First-principles data

r²SCAN run on Li₂Al₅F (space group I4̄m2, tetragonal) finished: calculated band gap = 0.0 eV
HSE06 run on A-type praseodymium(III) oxide (space group P3̄m1, trigonal) (remark: 4f levels left out) finished: calculated band gap = 5.2 eV; vs lab value: band gap 3.9 eV (single crystal, optical absorption edge)